{"compound": "La₂ScAg₃", "space_group": "P4/mmm, tetragonal", "method": "r²SCAN", "principal EFG component Vzz at the La site [×10²¹ V/m²]": -9.19, "lanthanum electric field gradient (EFG) asymmetry parameter": 0.00, "magnitude of the La quadrupole coupling constant [MHz]": 45.8, "highest ν_NQR(La) [MHz]": 9.81, "principal EFG component Vzz at the Sc site [×10²¹ V/m²]": 1.76, "scandium electric field gradient (EFG) asymmetry parameter": 0.00}
{"compound": "Sc₆MgRu₅", "space_group": "Immm, orthorhombic", "method": "r²SCAN", "principal EFG component Vzz at the Mg site [×10²¹ V/m²]": 0.81, "magnesium electric field gradient (EFG) asymmetry parameter": 0.36, "magnitude of the Mg quadrupole coupling constant [MHz]": 3.88, "highest ν_NQR(Mg) [MHz]": 1.14}
{"compound": "Bi₂Ge₃O₉", "space_group": "P6₃/m, hexagonal", "method": "r²SCAN", "principal EFG component Vzz at the Bi site [×10²¹ V/m²]": -54.2, "bismuth electric field gradient (EFG) asymmetry parameter": 0.00, "magnitude of the Bi quadrupole coupling constant [MHz]": 553, "highest ν_NQR(Bi) [MHz]": 92.2, "principal EFG component Vzz at the Ge site [×10²¹ V/m²]": 6.85, "germanium electric field gradient (EFG) asymmetry parameter": 0.60, "experiment": "quadrupole coupling 618.82 MHz (for Bi, for ²⁰⁹Bi, at 77 K, by nuclear quadrupole resonance, on a powder)"}
{"compound": "BaFeRuP₂", "space_group": "I-4m2, tetragonal", "method": "r²SCAN", "principal EFG component Vzz at the Ru site [×10²¹ V/m²]": 4.11, "ruthenium electric field gradient (EFG) asymmetry parameter": 0.00, "magnitude of the Ru quadrupole coupling constant [MHz]": 45.7, "highest ν_NQR(Ru) [MHz]": 13.7, "principal EFG component Vzz at the P site [×10²¹ V/m²]": 0.68, "phosphorus electric field gradient (EFG) asymmetry parameter": 0.37}
{"compound": "Zr2Ga2Al", "space_group": "C2/m", "method": "r²SCAN", "principal EFG component Vzz at the Al site [×10²¹ V/m²]": 1.54, "aluminum electric field gradient (EFG) asymmetry parameter": 0.37, "magnitude of the Al quadrupole coupling constant [MHz]": 5.45, "highest ν_NQR(Al) [MHz]": 1.59}
{"compound": "Mg₃Au₄Al₂", "space_group": "C2/m, monoclinic", "method": "r²SCAN", "principal EFG component Vzz at the Al site [×10²¹ V/m²]": 2.87, "aluminum electric field gradient (EFG) asymmetry parameter": 0.32, "magnitude of the Al quadrupole coupling constant [MHz]": 10.2, "highest ν_NQR(Al) [MHz]": 2.99}
{"compound": "Cs2Ac2HfS6", "space_group": "C2/m", "method": "r2SCAN+rVV10", "principal EFG component Vzz at the Hf site [×10²¹ V/m²]": -2.62, "hafnium electric field gradient (EFG) asymmetry parameter": 0.14, "magnitude of the Hf quadrupole coupling constant [MHz]": 213, "highest ν_NQR(Hf) [MHz]": 45.7}
{"compound": "Sc₄SbS₂", "space_group": "Cmcm, orthorhombic", "method": "r²SCAN", "principal EFG component Vzz at the Sb site [×10²¹ V/m²]": -11.5, "antimony electric field gradient (EFG) asymmetry parameter": 0.76, "magnitude of the Sb quadrupole coupling constant [MHz]": 151, "highest ν_NQR(Sb) [MHz]": 41.5, "principal EFG component Vzz at the S site [×10²¹ V/m²]": -1.67, "sulfur electric field gradient (EFG) asymmetry parameter": 0.95}
{"compound": "C₅H₈BF₃N₂", "space_group": "P2₁/m, monoclinic", "method": "r2SCAN+rVV10", "principal EFG component Vzz at the B site [×10²¹ V/m²]": -0.78, "boron electric field gradient (EFG) asymmetry parameter": 0.03, "magnitude of the B quadrupole coupling constant [MHz]": 0.769, "highest ν_NQR(B) [MHz]": 0.384}
{"compound": "MnP-type FeP", "space_group": "Pnma", "method": "r²SCAN", "principal EFG component Vzz at the Fe site [×10²¹ V/m²]": 3.80, "iron electric field gradient (EFG) asymmetry parameter": 0.76, "principal EFG component Vzz at the P site [×10²¹ V/m²]": -4.97, "phosphorus electric field gradient (EFG) asymmetry parameter": 0.22}
{"compound": "RbCeCo₂Cl₈", "space_group": "R-3, rhombohedral", "method": "r2SCAN+U+rVV10", "principal EFG component Vzz at the Rb site [×10²¹ V/m²]": 0.94, "rubidium electric field gradient (EFG) asymmetry parameter": 0.00, "magnitude of the Rb quadrupole coupling constant [MHz]": 3.02, "highest ν_NQR(Rb) [MHz]": 1.51, "principal EFG component Vzz at the Co site [×10²¹ V/m²]": 0.70, "cobalt electric field gradient (EFG) asymmetry parameter": 0.00}
{"compound": "Zn₃V₂O₈ (zinc orthovanadate)", "space_group": "C2/c, monoclinic", "method": "r²SCAN", "principal EFG component Vzz at the V site [×10²¹ V/m²]": -1.86, "vanadium electric field gradient (EFG) asymmetry parameter": 0.32, "magnitude of the V quadrupole coupling constant [MHz]": 2.34, "highest ν_NQR(V) [MHz]": 0.496}
{"compound": "TlCaAsI6", "space_group": "P312", "method": "r2SCAN+rVV10", "principal EFG component Vzz at the As site [×10²¹ V/m²]": 0.169, "arsenic electric field gradient (EFG) asymmetry parameter": 0.00, "magnitude of the As quadrupole coupling constant [MHz]": 1.27, "highest ν_NQR(As) [MHz]": 0.636, "principal EFG component Vzz at the I site [×10²¹ V/m²]": 46.2, "iodine electric field gradient (EFG) asymmetry parameter": 0.45}
{"compound": "Y₄P₃S", "space_group": "I4/mmm, tetragonal", "method": "r²SCAN", "principal EFG component Vzz at the S site [×10²¹ V/m²]": -0.02}
{"compound": "LiCu₆Al₆", "space_group": "Immm, orthorhombic", "method": "r²SCAN", "principal EFG component Vzz at the Li site [×10²¹ V/m²]": 0.01}
{"compound": "RaHf(BO₃)₂", "space_group": "R-3c, rhombohedral", "method": "r²SCAN", "principal EFG component Vzz at the Ra site [×10²¹ V/m²]": 14.7, "radium electric field gradient (EFG) asymmetry parameter": 0.00, "principal EFG component Vzz at the Hf site [×10²¹ V/m²]": 0.64, "hafnium electric field gradient (EFG) asymmetry parameter": 0.00, "magnitude of the Hf quadrupole coupling constant [MHz]": 52.3, "highest ν_NQR(Hf) [MHz]": 11.2}
{"compound": "YNiPtGa", "space_group": "P6₃mc, hexagonal", "method": "r²SCAN", "principal EFG component Vzz at the Ga site [×10²¹ V/m²]": 9.74, "gallium electric field gradient (EFG) asymmetry parameter": 0.00, "magnitude of the Ga quadrupole coupling constant [MHz]": 40.3, "highest ν_NQR(Ga) [MHz]": 20.1}
{"compound": "C₄H₂CuN₂O₂", "space_group": "C2/c, monoclinic", "method": "r2SCAN+rVV10", "principal EFG component Vzz at the Cu site [×10²¹ V/m²]": -7.94, "copper electric field gradient (EFG) asymmetry parameter": 0.12, "magnitude of the Cu quadrupole coupling constant [MHz]": 42.3, "highest ν_NQR(Cu) [MHz]": 21.2}
{"compound": "PbCdInBr₅", "space_group": "C2/c, monoclinic", "method": "r2SCAN+rVV10", "principal EFG component Vzz at the Pb site [×10²¹ V/m²]": -13.4, "lead electric field gradient (EFG) asymmetry parameter": 0.07, "principal EFG component Vzz at the Cd site [×10²¹ V/m²]": -4.07, "cadmium electric field gradient (EFG) asymmetry parameter": 0.16, "principal EFG component Vzz at the In site [×10²¹ V/m²]": 6.72, "indium electric field gradient (EFG) asymmetry parameter": 0.31}
{"compound": "Pd₆GaSn", "space_group": "P4/mmm, tetragonal", "method": "r²SCAN", "principal EFG component Vzz at the Ga site [×10²¹ V/m²]": 0.00, "principal EFG component Vzz at the Sn site [×10²¹ V/m²]": 0.55, "tin electric field gradient (EFG) asymmetry parameter": 0.00}
{"compound": "TlSbO₂", "space_group": "C2/c, monoclinic", "method": "r2SCAN+rVV10", "principal EFG component Vzz at the Tl site [×10²¹ V/m²]": 11.8, "thallium electric field gradient (EFG) asymmetry parameter": 0.46, "principal EFG component Vzz at the Sb site [×10²¹ V/m²]": -33.5, "antimony electric field gradient (EFG) asymmetry parameter": 0.40, "magnitude of the Sb quadrupole coupling constant [MHz]": 439, "highest ν_NQR(Sb) [MHz]": 128}
{"compound": "Sr₆Sn₂NSe", "space_group": "Fm-3m, cubic", "method": "r2SCAN+rVV10", "principal EFG component Vzz at the Sr site [×10²¹ V/m²]": -14.5, "strontium electric field gradient (EFG) asymmetry parameter": 0.00, "magnitude of the Sr quadrupole coupling constant [MHz]": 107, "highest ν_NQR(Sr) [MHz]": 17.8, "principal EFG component Vzz at the Sn site [×10²¹ V/m²]": 0.00, "principal EFG component Vzz at the N site [×10²¹ V/m²]": 0.00}
{"compound": "Cs₂VCl₄F₂", "space_group": "C2/m, monoclinic", "method": "r2SCAN+U+rVV10", "principal EFG component Vzz at the F site [×10²¹ V/m²]": 4.97, "fluorine electric field gradient (EFG) asymmetry parameter": 0.20}
{"compound": "Cs₂TlNi₂F₇", "space_group": "I4/mmm, tetragonal", "method": "r2SCAN+U", "principal EFG component Vzz at the Cs site [×10²¹ V/m²]": 3.96, "cesium electric field gradient (EFG) asymmetry parameter": 0.00, "magnitude of the Cs quadrupole coupling constant [MHz]": 0.328, "highest ν_NQR(Cs) [MHz]": 0.070, "principal EFG component Vzz at the Tl site [×10²¹ V/m²]": -0.167, "thallium electric field gradient (EFG) asymmetry parameter": 0.00}